Calculated properties

| Crystal | Symmetry | System | Functional | Remark | Result | measured |
|---|---|---|---|---|---|---|
| intermetallic Y3Ni2Ag | P4/mmm | - | r2SCAN | - | E_f -0.33 eV atom⁻¹ | - |
| La3O4Br | P4/mmm | - | r2SCAN | - | lowest optical phonon frequency at Γ (imaginary shown as negative) 30.24 cm^-1; relative permittivity εr (electronic contribution, averaged over directions) 4.076; static refractive index n(0) averaged over directions 2.019; refractive index difference ne − no -0.156 | - |
| TiInSeS | R3m | at the lattice parameters of ZrInSeS | BEEF-vdW | - | density of states within about 0.2 eV of the Fermi energy 0.901 states/eV per atom; ⟨vF⟩ 2.594 10⁵ m/s | - |
| rubidium scandium chloride RbSc2Cl7 | Cmmm | (001) biaxial strain, ε = -3% | PBEsol | - | E(ε) − E(0) 16.03 meV atom⁻¹; mean in-plane normal stress in the tension-positive convention -3.580 GPa | - |
| cesium barium bismuth antimonide Cs2Ba2BiSb | P-4m2 | - | HSE06 | - | E_f -0.74 eV atom⁻¹ | - |
| intermetallic Hf2V3Ni | R-3m | - | PET-OMat-S (machine-learned potential) | - | E_f -0.17 eV atom⁻¹ | - |
| Na2ZnSiSe4 | I-42m | - | PBEsol | - | me* 0.38 m₀ | - |
| indium gallium aluminum antimonide InGa2Al2Sb5 | R3m | - | PET-OMat-S (machine-learned potential) | - | single-crystal elastic constant C44 22.15 GPa; Poisson's ratio from the Hill-averaged bulk and shear moduli 0.257; hardness (Vickers, empirical estimate) 3.723 GPa; longitudinal wave velocity of the polycrystalline aggregate 3.941 km s⁻¹; transverse wave speed cT in a polycrystalline solid 2.253 km s⁻¹; Debye temperature derived from elastic moduli 236.4 K | - |
| BeCd2ZnS4 | R3m | +1.2% uniaxial strain along [11-20] | r2SCAN | - | E(ε) − E(0) 0.561 meV atom⁻¹; uniaxial tensile stress (negative in compression) 0.707 GPa | - |
| CaAg2GeSi | I4mm | - | BLYP | - | theoretical band gap 0.00 eV | - |
| PbSnSSe | R-3m | - | PBEsol | - | lowest optical phonon frequency at Γ (imaginary shown as negative) 39.81 cm^-1 | - |
| intermetallic BaSrMg4 | F-43m | - | WC | - | density of states within about 0.2 eV of the Fermi energy 0.875 states/eV per atom | - |
| silver aluminum telluride (AgAlTe2) | Pmn2_1 | - | PET-OMat-S (machine-learned potential) | - | average volume per atom 31.9 Å³ per atom | AgAlTe2 (I-42d): volume = 29.31 Å³/atom (diffraction) |
| praseodymium nickel silicide PrNiSi | P4/nmm | - | PBEsol+SOC | - | net magnetization 0.77 μB per atom | - |
| Ga5P2As2Sb | Imm2 | - | PET-OMAD-S (machine-learned potential) | without LO-TO splitting | highest optical phonon frequency at Γ 355 cm^-1 | - |
| Be3PbS3Se | P3m1 | - | SevenNet-0+D3(BJ) (machine-learned potential) | - | E_f -0.80 eV atom⁻¹ | - |
| erbium iron silicide ErFe2Si2 | I4/mmm | (001) biaxial strain, ε = +2% | HSE06 | - | net magnetization 0.98 μB per atom | - |
| MgZn3Se3Te | Pmm2 | - | HSE06 | - | E_f -0.93 eV atom⁻¹ | - |
| intermetallic Ti3IrRhIn3 | P-6 | - | r2SCAN | - | E_f -0.59 eV atom⁻¹ | - |
| Zn7S5Te2 | R3m | - | r2SCAN | - | hole effective mass (harmonic mean over directions) 0.311 m₀ | - |
| PtCu | P4/nmm | - | PBEsol | - | basal-plane ρe-ph at room temperature 5.494 μΩ·cm; c-axis ρe-ph at room temperature 8.691 μΩ·cm; electron-phonon coupling strength λ 0.234; electron MFP at room temperature 14.77 nm | - |
| intermetallic ZrRuCoGa | F-43m | - | PBEsol+DMFT | - | largest long-lived d-shell local moment in the paramagnetic state 0.054 μB; max. instantaneous d moment 1.433 μB; quasiparticle mass enhancement 1/Z 1.270 | - |
| platinum (Pt) | I4/mmm | - | GFN1-xTB (tight binding) | - | E − E_fcc -44.03 meV atom⁻¹ | - |
| iron manganese oxide FeMnO3 | R-3 | - | PBEsol | - | average volume per atom 9.4 Å³ per atom | - |